Calculated properties

orthorhombic Sr$_{2}$MgSb$_{2}$ (Cmc2$_{1}$) by DFT-r2SCAN → static relative permittivity 14.3
tetragonal Pd$_{3}$Hg (I4/mmm) by DFT-r2SCAN → theoretical density 13.39 g/cc, average nearest-neighbor distance 2.835 Å, unit-cell edge length a 4.011 Å, lattice constant c 8.014 Å, average distance from the Hg site to its 12 nearest neighbors 2.835 Å
tetragonal Al$_{3}$P$_{2}$Sb (I$\bar{4}$m2), under biaxial strain of +1% in the (001) plane by DFT-r2SCAN → strain-induced change in total energy 1.697 meV per atom, average in-plane stress (tensile positive) 1.160 GPa
tetragonal BeCdSi$_{2}$As$_{4}$ (I$\bar{4}$), -1.5% uniaxial deformation along [001] by DFT-PBEsol → computed minimum direct band gap 1.159 eV
trigonal MoGeAs (P3$_{2}$12) by optB88-vdW → E$_{f}$ 0.14 eV/atom
trigonal ordered Ba$_{0.5}$Ca$_{0.5}$AuAg (P$\bar{3}$m1), under 4 GPa by DFT-HSE06 → computed E$_{g}$ 0.00 eV
AlB2PAs2 (Imm2) by PET-OMat-S (machine-learned potential) → incompressibility 108 GPa
TiAuAl (F-43m) by DFT (LDA) → computed minimum direct band gap 0.766 eV
monoclinic ordered Zn$_{0.5}$Cd$_{0.5}$Se$_{0.25}$S$_{0.5}$Te$_{0.25}$ (Cm) by DFT-PBEsol → cell volume per atom 24.8 Å3/atom
MgLi2SiTe4 (I-42m) by optB88-vdW → incompressibility 26 GPa
trigonal ordered LuIn$_{1.5}$Ga$_{1.5}$N$_{4}$ (P3m1), using the Sc$_{2}$In$_{3}$Ga$_{3}$N$_{8}$ cell parameters by DFT-HSE06 → average nearest-neighbor distance 2.021 Å, average distance from the Lu site to its 4 nearest neighbors 2.127 Å
In3BAl2Sb6 (Pmm2) by DFT-HSE06 → effective mass of electrons 0.07 m₀
D019 MoIr$_{3}$, under biaxial strain of -1.2% in the (11$\bar{2}$0) plane by DFT-r2SCAN → cell volume per atom 14.2 Å3/atom [experimental value: unstrained MoIr3 (P63/mmc): volume = 14.29 Å³/atom (diffraction)]
tetragonal Cs$_{2}$NiF$_{5}$ (P4/mmm) by DFT-PBEsol → computed E$_{g}$ 0.83 eV
rhombohedral SrPbTe$_{2}$ (R$\bar{3}$m) by PBEsol on HSE06 bands + SOC → isotropic average of the electron mobility at T = 300 K 158.8 cm²/Vs, electron mobility (⊥ c, 300 K) 198.5 cm²/Vs, c-axis electron mobility μ$_{n}$ (300 K) 79.30 cm²/Vs, Tr(μ$_{h}$)/3 at T = 300 K 68.61 cm²/Vs, basal-plane hole mobility at 300 K 80.34 cm²/Vs, mobility of holes in the c direction at 300 K 45.15 cm²/Vs
triclinic KAgCaSeS (P$\bar{1}$) by SOGGA → effective mass of electrons 0.65 m₀
Hf2MnRh (P4/mmm), -1.6% uniaxial strain along [110] by SevenNet-l3i5 (machine-learned potential) → cell volume per atom 16.9 Å3/atom
monoclinic Li$_{2}$CdSiSe$_{2}$STe (Cm) by r2SCAN+D3(BJ) (remark: doubtful: it includes the strain energy of another functional's geometry) → E$_{f}$ -0.92 eV/atom
trigonal CaBi$_{2}$O$_{6}$ (P$\bar{3}$1m), under biaxial strain of +0.5% in the (0001) plane by DFT-HSE06 → cell volume per atom 14.8 Å3/atom
rhombohedral InAlO$_{3}$ (R3m), +1% uniaxial deformation along [11$\bar{2}$0] by DFT-PBEsol → computed minimum direct band gap 2.363 eV
Heusler ZrPd$_{2}$Al, under biaxial strain of +1% in the (001) plane by DFT-HSE06 (remark: doubtful: the k-mesh, or the interpolation on it, may be too coarse) → DOS near E$_{F}$ (about ±0.2 eV) 0.527 states/eV per atom
MgZnSi2N4 (I-4) by MS1 → E$_{f}$ -0.99 eV/atom
rhombohedral BeZn$_{3}$TeS$_{3}$ (R3m) by DFT-PBEsol → computed minimum direct band gap 1.461 eV
Hf3SSe2Te3 (P3m1), -4.5% biaxial strain in the (0001) plane, other dimensions held by rev-vdW-DF2 → DOS near E$_{F}$ (about ±0.2 eV) 0.269 states/eV per atom
Mg4AuAg2 (R-3m) by DFT-r2SCAN → DOS near E$_{F}$ (about ±0.2 eV) 0.254 states/eV per atom
monoclinic KLu$_{2}$NbO$_{6}$ (C2/m) by DFT-HSE06 → computed E$_{g}$ 5.19 eV
BaZrN2 (I-42d) by DFT-PBEsol → Debye temperature derived from elastic moduli 279.6 K
trigonal ordered Na$_{0.5}$Li$_{0.5}$BeAs (P$\bar{3}$m1) by DFT-HSE06 → computed E$_{g}$ 2.07 eV
tetragonal Li$_{2}$BaP$_{2}$ (I4/mmm) by DFT-PBEsol (remark: without LO-TO splitting) → maximum zone-center phonon frequency (no LO-TO splitting) 399 cm^-1
Fr2AsIBr4 (No. 107) by DFT-PBEsol → effective mass of electrons 0.85 m₀
trigonal MgCdHg$_{4}$Te$_{6}$ (P3m1) by DFT-r2SCAN → cell volume per atom 35.2 Å3/atom
rhombohedral FrOsF$_{6}$ (R$\bar{3}$m) by r2SCAN+D3(BJ)-ATM → cell volume per atom 19.3 Å3/atom